DFT results

At the r2SCAN level, YLa$_{3}$Mg$_{2}$O$_{8}$ (space group #38) shows a V/N of 13.1 A^3/atom. At the PET-OMAD-S (machine-learned potential) level, lithium orthoniobate (space group #13) shows a V/N of 9.2 A^3/atom. Measurements on Li3NbO4 (C2/m) find a volume of 9.48 Å³/atom (300 K, diffraction). At the PBEsol level, Ni$_{2}$Mo$_{2}$W (space group #107) (uniaxially strained by -2.4% along [001]) shows a V/N of 13.3 A^3/atom. At the HSE06+D3(BJ) level, FeI$_{4}$ (space group #121) (remark: doubtful: it relaxed to a cell whose proportions differ from the given one's by over 8%) shows a V/N of 35.9 A^3/atom. According to PBEsol, Sn$_{3}$Cd$_{4}$S$_{2}$Te$_{5}$ (space group #8) has a V/N of 29.9 A^3/atom. At the r2SCAN level, Hg$_{2}$ZnMgTe$_{4}$ (space group #121) (biaxially strained by +3% in the (001) plane) shows a V/N of 33.8 A^3/atom. At the SevenNet-0 (machine-learned potential) level, CuNb$_{8}$ (space group #139) shows a V/N of 17.7 A^3/atom. According to r2SCAN+D3(BJ), tungsten trisulfide (space group #60) has a V/N of 23.9 A^3/atom. At the HSE06 level, GaAlMn$_{2}$ (space group #123) (remark: doubtful) shows a V/N of 15.9 A^3/atom. At the PET-OMat-S (machine-learned potential) level, SnMn$_{16}$Ge (space group #12) shows a V/N of 11.5 A^3/atom. At the r2SCAN-L level, Cu$_{2}$LuLaO$_{6}$ (space group #155) (at a pressure of 4 GPa) shows a V/N of 10.9 A^3/atom. At the r2SCAN level, beta-Cr2N (space group P-31m) shows a V/N of 9.6 A^3/atom. Experiment gives it a volume of 9.97 Å³/atom (diffraction).